{"formula": "Ni-Pt-Co compound Ni₅PtCo₂", "sg": "I4/mmm", "xc": "HSE06", "remark": "doubtful: the cell isn't fully relaxed", "formation energy [eV per atom]": -0.2}
{"formula": "Pd2PtSn", "sg": "P4/mmm", "case": "-4.5% biaxial strain in the (001) plane", "xc": "r2SCAN", "lattice constant a [Å]": 3.811, "lattice constant c [Å]": 4.257, "density [g/cm³]": 14.14, "mean distance to the nearest neighbour [Å]": 2.695, "shortest distance from Pd to its first shell of neighbours [Å]": 2.695, "longest distance from Pd to its first shell of neighbours [Å]": 2.857}
{"formula": "CaF2-type PtGa₂", "case": "under uniaxial strain of +2% in the [001] direction", "xc": "r2SCAN", "density [g/cm³]": 10.62, "mean distance to the nearest neighbour [Å]": 2.571, "shortest distance from Pt to its first shell of neighbours [Å]": 2.571, "longest distance from Pt to its first shell of neighbours [Å]": 2.571, "mean transverse strain [%]": -0.906}
{"formula": "barium oxide (BaO)", "sg": "P6₃/mmc", "xc": "r2SCAN", "volume [Å³ per atom]": 25}
{"formula": "Nb-Ta-V compound Nb₂TaV₃", "sg": "R3̄m", "xc": "r2SCAN", "density of states within about 0.4 eV of the Fermi level [states/eV per atom]": 1.231, "highest zone-centre vibration of the computed cell [cm⁻¹]": 341.4, "energy of mixing from NbV2 and NbTa2 in the Fd-3m structure [meV/atom]": 10.00}
{"formula": "KBiSTe", "sg": "R3m", "xc": "DD-RSH-CAM", "calculated band gap [eV]": 2.1}
{"formula": "Zr-Pt-Zn compound ZrPtZn", "sg": "P6̄2m", "xc": "HSE06", "density of states within about 0.2 eV of the Fermi level [states/eV per atom]": 0.493}
{"formula": "Rh-Ti-Al compound Rh₄TiAl₅", "sg": "P4/mmm", "case": "in the unit cell of Rh₄CuAl₅", "xc": "r2SCAN", "phonon-limited resistivity at 300 K [μΩ cm]": 15}
{"formula": "Sb₂SiO₅", "sg": "Cmc2₁", "xc": "GW (G₀W₀@PBEsol)", "calculated band gap [eV]": 3.9}
{"formula": "alpha-quartz SiO₂", "sg": "P3₂21", "case": "under uniaxial strain of +1.5% in the [0001] direction", "xc": "PET-OMat-S+D3(BJ) (machine-learned potential)", "energy relative to the unstrained cell [meV/atom]": 0.881, "uniaxial stress, positive in tension [GPa]": 1.490}
{"formula": "KAlSeTe", "sg": "I2₁2₁2₁", "xc": "r2SCAN", "remark": "without LO-TO splitting", "highest zone-center phonon [cm⁻¹]": 371}
{"formula": "zirconium molybdenum oxide (ZrMo₂O₈)", "sg": "C2/c", "case": "under uniaxial strain of -1.5% in the [001] direction", "measured": "ZrMo2O8 (C2/c): a = 11.433, b = 7.935, c = 7.46 Å (single crystal, single-crystal diffraction, on the paper's own axes); unstrained ZrMo2O8 (monoclinic, C2/c): density = 4.771 g/cm³ (powder, X-ray density, X-ray diffraction)", "xc": "r2SCAN", "lattice constant a [Å]": 11.47, "lattice constant b [Å]": 7.928, "lattice constant c [Å]": 7.368, "density [g/cm³]": 4.785, "mean distance to the nearest neighbour [Å]": 1.828, "shortest distance from Zr to its first shell of neighbours [Å]": 2.137}
{"formula": "antiperovskite Mg₃NAs", "sg": "Pm3̄m", "xc": "PBEsol", "remark": "without LO-TO splitting", "highest zone-center phonon [cm⁻¹]": 553}
{"formula": "In3AlAs3Sb", "sg": "Pm", "xc": "PBEsol", "lowest optical phonon at the zone centre (negative if imaginary) [cm⁻¹]": 31.79}
{"formula": "calcium copper boride (CaCu₃B)", "sg": "P6̄m2", "xc": "OFR2", "remark": "doubtful: it includes the strain energy of another functional's geometry", "formation energy [eV per atom]": 0.1}
{"formula": "Sc-Co-Ni-Zn compound Sc₆CoNi₃Zn₂", "sg": "I4mm", "case": "biaxial ε∥ = +1.6%, (001) plane", "xc": "HSE06", "density of states within about 0.4 eV of the Fermi level [states/eV per atom]": 0.498, "energy relative to the unstrained cell [meV/atom]": 5.102, "mean in-plane stress, positive in tension [GPa]": 3.066}
{"formula": "Pt2AuZn", "sg": "Pmm2", "case": "on the lattice of Pt2CuZn", "xc": "r2SCAN", "density of states within about 0.2 eV of the Fermi level [states/eV per atom]": 0.371, "mean Fermi velocity [10⁵ m/s]": 6.979, "Drude plasma energy (mean over directions) [eV]": 6.251, "resistivity times mean free path, ρλ (mean over directions) [10⁻¹⁶ Ω m²]": 10.17}
{"formula": "ScC₃O₆H₃", "sg": "R3m", "xc": "HSE06", "calculated smallest direct gap [eV]": 5.380}
{"formula": "Hg₂ZnSSe₂", "sg": "Imm2", "case": "in the unit cell of Cd₂ZnSSe₂", "xc": "r2SCAN", "remark": "doubtful: the gap is so narrow that the bands may be crossed or inverted", "calculated band gap [eV]": 0.1}
{"formula": "zirconium ruthenium silicide (Zr₂RuSi₂)", "sg": "Immm", "case": "under uniaxial strain of -1% in the [001] direction", "xc": "HSE06", "lowest optical phonon at the zone centre (negative if imaginary) [cm⁻¹]": 154.4}
{"formula": "Rb2InBiBr4Cl2", "sg": "P1", "xc": "HSE06", "calculated band gap [eV]": 2.3}
{"formula": "Ag-Cu compound AgCu₅", "sg": "P4/mmm", "case": "under 20 GPa pressure", "xc": "r2SCAN+D3(BJ)", "volume [Å³ per atom]": 11}
{"formula": "Cu-Au-Sn compound CuAuSn₈", "sg": "C222", "xc": "PBEsol", "remark": "without LO-TO splitting", "highest zone-center phonon [cm⁻¹]": 156}
{"formula": "zirconium telluride (Zr₃Te)", "sg": "Pm3̄m", "xc": "optB88-vdW", "density of states within about 0.2 eV of the Fermi level [states/eV per atom]": 1.262}